PtPd4Zn5 (space group P4/mmm); DFT (PBEsol); volume per atom: 13.8 A^3/atom
rhombohedral Zn₄Be₃S₅Se₂ (space group R3m); r2SCAN meta-GGA; volume per atom: 18.2 A^3/atom
Pt3Ni4Cu (space group I4/mmm); DFT (PBEsol); volume per atom: 12.4 A^3/atom
CuAlTe2 (space group I-42d), +3% biaxial strain in the (001) plane; r2SCAN meta-GGA; volume per atom: 28.1 A^3/atom
cubic ordered Cs₃Ta₀.₅Nb₀.₅Te₄ (space group P4̄3m); r2SCAN meta-GGA; volume per atom: 49.3 A^3/atom
NaUF6 (space group R-3); SevenNet-0 (machine-learned potential); volume per atom: 16.6 A^3/atom
orthorhombic PdO₂F (space group C222₁); PET-OMat-S (machine-learned potential); volume per atom: 12.3 A^3/atom
orthorhombic NbAg₃S₂Se₂ (space group Cmm2); HSE06 hybrid DFT; volume per atom: 29.6 A^3/atom
tetragonal Al₂NiPt (space group P4/mmm); MS-PBEl; volume per atom: 13.1 A^3/atom
Ru13Sn3 (space group Pm-3m); DFT (PBEsol); volume per atom: 14.7 A^3/atom
rhombohedral BiSrF₆ (space group R3̄m), pressurized to 8 GPa; DFT-LDA; volume per atom: 12.9 A^3/atom
Ba4Mg3Zn (space group P4/mmm), +2.4% biaxial strain in the (001) plane; HSE06 hybrid DFT; volume per atom: 41.6 A^3/atom
hexagonal AgErSi (space group P6̄2m); DFT (PBEsol); volume per atom: 19.2 A^3/atom
rhombohedral ordered Cd₀.₅Hg₀.₅S (space group R3m), (101̄0)-plane biaxial strain: +1.5%; r2SCAN meta-GGA; volume per atom: 26.0 A^3/atom
monoclinic C₅H₄N₂O₂ (space group P2₁/m); HSE06+D3; volume per atom: 9.8 A^3/atom; vs lab value: volume = 10.17 Å³/atom (293 K, diffraction)
tetragonal CuBa₂LiO₄ (space group P4/mmm); DFT (PBEsol); volume per atom: 14.9 A^3/atom